First-principles data

SOGGA gives MgBe3Se4 in P-43m an electron effective mass m* of 0.40 mₑ. DFT (PBEsol) predicts that ThOsH6 in R-3m (under 2 GPa) has a static dielectric constant κ of 39.1. LC-ωPBE gives zincblende aluminum phosphide (+3.6% axial strain in the [111] direction) a computed bandgap of 6.62 eV. Experimentally, unstrained AlP (F-43m) has a band gap of 2.5 eV. DFT (r2SCAN) predicts that FrK4Br5 in Immm (remark: doubtful) has an orientationally averaged effective hole mass (harmonic average) of 1.050 mₑ. r²SCAN+SOC gives KLiPtF6 in P312 a formation energy per atom of -2.36 eV/atom. DFT (r2SCAN) predicts that NaAlTe2 in I4/mcm has a static dielectric constant κ of 16.2. DFT (PBEsol) gives Ga3AlSb2PN in Pm a density of electronic states g(E) within roughly 0.4 eV on either side of the Fermi level of 0.132 states/eV per atom, a Voigt–Reuss–Hill shear modulus of 36.77 GPa, a Hill-averaged Young's modulus of 94.28 GPa, a highest zone-center phonon frequency of the computed cell of 498.9 cm-1, an alloy formation enthalpy from the Pmm2 parent compounds Ga3AlSb3N and Ga3AlP3N of 6.985 meV atom⁻¹ and a Poisson's ratio (Voigt–Reuss–Hill average) of 0.282. hybrid DFT (HSE06) gives BeGa2Te3Se in P1 an average volume per atom of 27.2 Å^3/atom.